Calculated properties

At the SevenNet-l3i5+D3(BJ) (machine-learned potential) level, wurtzite InN in P63mc (+1% biaxial strain in the (10-10) plane) (remark: without LO-TO splitting) shows a highest zone-center phonon frequency of 559 cm-1. When InN (F-43m) is measured, the highest zone-centre phonon is 457 cm⁻¹ (film, Raman scattering). At the DFT-PBE level, tetragonal Sn2CO2 in I-4m2, No. 119 shows a volume of 15.1 Å³/atom. According to revPBE, trigonal NbMoN2 in P-3m1, No. 164 (-3% biaxial strain in the (0001) plane) has a density of states within about 0.2 eV of the Fermi level of 0.456 states/eV per atom. At the optB88-vdW level, L12-ordered Au3Ag shows a density of states within about 0.2 eV of the Fermi level of 0.279 states/eV per atom, a shear modulus (Hill average) of 22.40 GPa, a Young's modulus (Hill average) of 63.61 GPa, an elastic constant C11 of 149.5 GPa, an elastic constant C12 of 123.3 GPa and an elastic constant C44 of 32.13 GPa. At the DFT-PBEsol level, wurtzite manganese mononitride shows a formation energy of -0.38 eV/atom. According to DFT-PBE, trigonal Ta2TiC3 in P-3m1, No. 164 has a volume of 10.9 Å³/atom. According to DFT-r2SCAN, Mg5Co9Sb7 in P-6 has a density of states within about 0.4 eV of the Fermi level of 0.763 states/eV per atom. At the DFT-PBEsol level, hexagonal neodymium(III) oxide shows a volume of 14.4 Å³/atom. Experimentally, Nd2O3 (P321) has a volume of 15.35 Å³/atom (diffraction). According to DFT-PBEsol, YSc2InN4 in P2/m has an elastic Debye temperature of 658.4 K. At the DFT-PBE level, cubic perovskite cesium calcium chloride shows a shear modulus (Hill average) of 13.45 GPa, a Young's modulus (Hill average) of 34.02 GPa, an elastic constant C11 of 51.04 GPa, an elastic constant C12 of 10.60 GPa and an elastic constant C44 of 10.18 GPa. According to DFT (LDA), hexagonal MgCuO2 in P-6m2, No. 187 (remark: doubtful; without LO-TO splitting) has a highest zone-center phonon frequency of 555 cm-1. At the DFT (LDA) level, tetragonal HfNb2N3 in I4/mmm, No. 139 shows a density of states within about 0.2 eV of the Fermi level of 0.417 states/eV per atom. At the DFT-PBE level, Hf2TaCN2 in Pm shows a theoretical band gap of 0.00 eV. According to DFT-PBE, LiDy4MnCd2 in R-3m has a density of states within about 0.2 eV of the Fermi level of 7.946 states/eV per atom, a spin polarisation near the Fermi level of -91.97 % and a largest spin moment on one atom of 4.649 μB. At the Stillinger-Weber (force field) level, rhombohedral ordered Cd0.5Zn0.5Te in R3m, No. 160 shows a volume of 31.0 Å³/atom. According to DFT-r2SCAN, wurtz-stannite MgCu2SiSe4 (-1.5% uniaxial strain along [100]) has a longest distance from Mg to its first shell of neighbours of 2.588 Å and a mean transverse strain of 0.481 %. At the PBE0@PBE level, rhombohedral In2GaAlO6 in R3, No. 146 (+3% shear strain between [11-20] and [1-100]) shows a theoretical band gap of 4.46 eV. At the AM05 level, hexagonal In4O4SeS in P-6m2, No. 187 (-0.5% biaxial strain in the (0001) plane) shows a volume of 15.5 Å³/atom. According to DFT-PBEsol, α′-NaV2O5 has a net magnetic moment of 0.12 μB/atom. According to DFT-PBEsol, a two-dimensional (2D) nanosheet of NbMoTe4 (remark: doubtful: it includes the strain energy of another functional's geometry) has a formation energy of -0.30 eV/atom. According to DFT-r2SCAN, tetragonal ordered Hf0.5Zr0.5O2 in I41/amd, No. 141 (remark: doubtful: it includes the strain energy of another functional's geometry) has a formation energy of -3.79 eV/atom. According to DFT-r2SCAN, trigonal ScBP2 in P-3m1, No. 164 (remark: doubtful: it includes the strain energy of another functional's geometry) has a formation energy of -0.48 eV/atom. At the PET-MAD-S 1.6 (machine-learned potential) level, cubic CsPbF3 in Pm-3m shows a volume of 22.5 Å³/atom. In experiments on it, the volume is 21.77 Å³/atom (diffraction). At the DFT-PBEsol level, tetragonal Fe2CoPd5 in P4/mmm, No. 123 (-0.75% biaxial strain in the (100) plane) shows a net magnetic moment of 1.21 μB/atom.